Calculations on Bi2AsSeS [C2/m] with hybrid DFT (HSE06) yield a theoretical band gap of 0.69 eV.
Calculations on cubic VTaNbIr [F-43m] with DFT (r2SCAN) yield a theoretical band gap of 0.00 eV.
Experimentally, unstrained CeO2 (fluorite, Fm-3m) has a band gap of 3.2 eV (single crystal, UV-visible absorption). Calculations on ceria (cerium(IV) oxide) [Fm-3m] ([001] axis strained uniaxially by -1.5%) with WC yield a theoretical band gap of 1.94 eV.
Calculations on YPd3Ga4 [P4/mmm] with hybrid DFT (HSE06) yield a theoretical band gap of 0.00 eV.